DFT results

Formula  Space group  System  Method  Remark  Result  lab value
hexagonal TaB2  -  -3% (11-20) biaxial strain  DFT-PBE  -  density of states within about 0.2 eV of the Fermi level 0.312 states/eV per atom; mean Fermi velocity 9.029 10⁵ m/s; energy relative to the unstrained cell 34.18 meV/atom; mean in-plane stress, positive in tension -21.25 GPa  -
tetragonal Rb  I4/mmm  -  AM05  doubtful  density of states within about 0.2 eV of the Fermi level 0.756 states/eV per atom; mean Fermi velocity 8.119 10⁵ m/s; Drude plasma energy (mean over directions) 4.404 eV; resistivity times mean free path, ρλ (mean over directions) 21.66 10⁻¹⁶ Ω m²  Rb (Im-3m): plasma energy = 3.65 eV (from optical plasma edge, core polarisation neglected)
InTi2C MAX phase  -  -  DFT (r2SCAN)  -  density of states within about 0.2 eV of the Fermi level 0.291 states/eV per atom  -
AlB2-type VB2  -  -  DFT (r2SCAN)  -  density of states within about 0.2 eV of the Fermi level 0.380 states/eV per atom; mean Fermi velocity 5.106 10⁵ m/s; Drude plasma energy (mean over directions) 6.151 eV; Drude plasma energy (in the basal plane) 5.787 eV; Drude plasma energy (along c) 6.820 eV; resistivity times mean free path, ρλ (mean over directions) 7.235 10⁻¹⁶ Ω m²  -
α-Sn  -  +0.5% (001) biaxial strain  PBEsol+D3(BJ)  -  density of states within about 0.2 eV of the Fermi level 0.068 states/eV per atom  -
cubic Ir2Y  Fd-3m  keeping the YAl2 lattice  WC  -  density of states within about 0.2 eV of the Fermi level 0.708 states/eV per atom  -
trigonal MoRu  P-3m1  keeping the RuIr lattice  WC  -  density of states within about 0.2 eV of the Fermi level 0.876 states/eV per atom; mean Fermi velocity 4.568 10⁵ m/s  -
O3-TiNaO2  R-3m  -  DFT-PBEsol  -  density of states within about 0.2 eV of the Fermi level 0.490 states/eV per atom; mean Fermi velocity 3.191 10⁵ m/s; shear modulus (Hill average) 87.93 GPa; Young's modulus (Hill average) 216.6 GPa; elastic constant C11 291.5 GPa; elastic constant C12 76.55 GPa  -
cubic LaSe  Fm-3m  keeping the LaS lattice  DFT-PBE  -  density of states within about 0.2 eV of the Fermi level 0.543 states/eV per atom; mean Fermi velocity 7.458 10⁵ m/s; shear modulus (Hill average) 38.82 GPa; Young's modulus (Hill average) 104.4 GPa; elastic constant C11 277.0 GPa; elastic constant C12 29.00 GPa  -
tetragonal HfH2  -  -  DFT (r2SCAN)  -  density of states within about 0.2 eV of the Fermi level 0.165 states/eV per atom; mean Fermi velocity 5.250 10⁵ m/s  -
β-tin Si  -  -  DFT-PBEsol  -  density of states within about 0.2 eV of the Fermi level 0.352 states/eV per atom; mean Fermi velocity 12.84 10⁵ m/s; shear modulus (Hill average) 54.40 GPa; Young's modulus (Hill average) 141.1 GPa; elastic constant C11 170.4 GPa; elastic constant C12 113.2 GPa  Si (Fd-3m): shear modulus = 65 GPa (single crystal, approximate), Young's modulus = 160 GPa (roughly)
1T-TiLiS2  -  -  DFT-PBEsol  -  density of states within about 0.2 eV of the Fermi level 0.484 states/eV per atom; mean Fermi velocity 3.925 10⁵ m/s; Drude plasma energy (mean over directions) 3.890 eV; Drude plasma energy (in the basal plane) 4.555 eV; Drude plasma energy (along c) 1.979 eV; resistivity times mean free path, ρλ (mean over directions) 14.16 10⁻¹⁶ Ω m²  -
Hf3TiN4  P4/mmm  -  DFT (r2SCAN)  -  density of states within about 0.2 eV of the Fermi level 0.339 states/eV per atom  -
α-Ti  -  -  DFT-PBE  -  density of states within about 0.2 eV of the Fermi level 1.039 states/eV per atom; mean Fermi velocity 2.584 10⁵ m/s  -
hexagonal LiAu  P63/mmc  -  DFT (r2SCAN)  -  density of states within about 0.2 eV of the Fermi level 0.239 states/eV per atom  -
gamma-CuTi-type AgTi  -  -  DFT (r2SCAN)  -  density of states within about 0.2 eV of the Fermi level 0.401 states/eV per atom; mean Fermi velocity 4.536 10⁵ m/s  -
hexagonal AlSrGe  P-6m2  -  DFT-PBE  -  density of states within about 0.2 eV of the Fermi level 0.425 states/eV per atom; mean Fermi velocity 5.952 10⁵ m/s  -
Ag  -  -  LDA (VWN)  -  density of states within about 0.2 eV of the Fermi level 0.264 states/eV per atom; mean Fermi velocity 14.17 10⁵ m/s; Drude plasma energy (mean over directions) 9.202 eV; resistivity times mean free path, ρλ (mean over directions) 8.365 10⁻¹⁶ Ω m²  plasma energy = 9.01 eV (Drude fit by eye to infrared optical constants)
NaCl-type ScP  -  external pressure of 8 GPa  DFT-PBE  -  density of states within about 0.2 eV of the Fermi level 0.129 states/eV per atom; Drude plasma energy (mean over directions) 3.357 eV; resistivity times mean free path, ρλ (mean over directions) 33.65 10⁻¹⁶ Ω m²  -
Mo  Im-3m  +3% uniaxial strain along [111]  revPBE  -  density of states within about 0.2 eV of the Fermi level 0.635 states/eV per atom; mean Fermi velocity 7.777 10⁵ m/s; Drude plasma energy (mean over directions) 8.322 eV; Drude plasma energy (in the basal plane) 8.286 eV; Drude plasma energy (along c) 8.392 eV; resistivity times mean free path, ρλ (mean over directions) 6.247 10⁻¹⁶ Ω m²  Mo (Im-3m): product of resistivity and mean free path = 7.7 10⁻¹⁶ Ω m² (film, 295 K, by Fuchs' model, Fuchs-Sondheimer fit of resistivity against thickness); unstrained Mo (Im-3m): plasma energy = 7.5 eV, plasma energy = 5.78 eV (from infrared Drude fit, optical)
CSi2  P3m1  -  MS2  -  density of states within about 0.2 eV of the Fermi level 0.183 states/eV per atom  -
tetragonal VZrC2  P4/mmm  -  MS2  -  density of states within about 0.2 eV of the Fermi level 0.453 states/eV per atom; mean Fermi velocity 4.242 10⁵ m/s  -
tetragonal AlLiGe  P4/nmm  -  PW91  doubtful  density of states within about 0.2 eV of the Fermi level 0.162 states/eV per atom  -
AlCu  Pmma  -  DFT (r2SCAN)  -  density of states within about 0.2 eV of the Fermi level 0.184 states/eV per atom; Drude plasma energy (mean over directions) 5.761 eV; resistivity times mean free path, ρλ (mean over directions) 15.62 10⁻¹⁶ Ω m²  -
cubic PtSc  Pm-3m  keeping the ScCu lattice  DFT (r2SCAN)  -  density of states within about 0.2 eV of the Fermi level 0.549 states/eV per atom; Drude plasma energy (mean over directions) 7.645 eV; resistivity times mean free path, ρλ (mean over directions) 7.267 10⁻¹⁶ Ω m²  -
Pd  -  -  DFT (r2SCAN)  -  density of states within about 0.2 eV of the Fermi level 2.058 states/eV per atom; mean Fermi velocity 2.924 10⁵ m/s; Drude plasma energy (mean over directions) 7.294 eV; resistivity times mean free path, ρλ (mean over directions) 4.486 10⁻¹⁶ Ω m²  plasma energy = 6.5 eV (crystalline, Drude fit)
orthorhombic TaWCSi  Pmm2  -  revTPSS  -  density of states within about 0.2 eV of the Fermi level 0.406 states/eV per atom; mean Fermi velocity 4.022 10⁵ m/s  -
cubic Mo2WRu  Fm-3m  -  DFT-PBE  -  density of states within about 0.2 eV of the Fermi level 1.305 states/eV per atom; mean Fermi velocity 3.821 10⁵ m/s  -
L12 Co3Ta  Pm-3m  +1% [001] uniaxial strain  DFT (LDA)  -  density of states within about 0.2 eV of the Fermi level 1.024 states/eV per atom; mean Fermi velocity 2.544 10⁵ m/s  -
Au  -  -  MS2  -  density of states within about 0.2 eV of the Fermi level 0.280 states/eV per atom; mean Fermi velocity 13.55 10⁵ m/s  -
CsCl-type AgLi  Pm-3m  +2% (110) biaxial strain  DFT (r2SCAN)  -  density of states within about 0.2 eV of the Fermi level 0.276 states/eV per atom; mean Fermi velocity 10.70 10⁵ m/s; Drude plasma energy (mean over directions) 7.622 eV; resistivity times mean free path, ρλ (mean over directions) 9.960 10⁻¹⁶ Ω m²; energy relative to the unstrained cell 2.193 meV/atom; mean in-plane stress, positive in tension 1.226 GPa  -
Cu3Au-type Au3Li  -  -  DFT (LDA)  -  density of states within about 0.2 eV of the Fermi level 0.305 states/eV per atom; mean Fermi velocity 7.361 10⁵ m/s; shear modulus (Hill average) 38.95 GPa; Young's modulus (Hill average) 107.2 GPa; elastic constant C11 178.8 GPa; elastic constant C12 127.5 GPa  -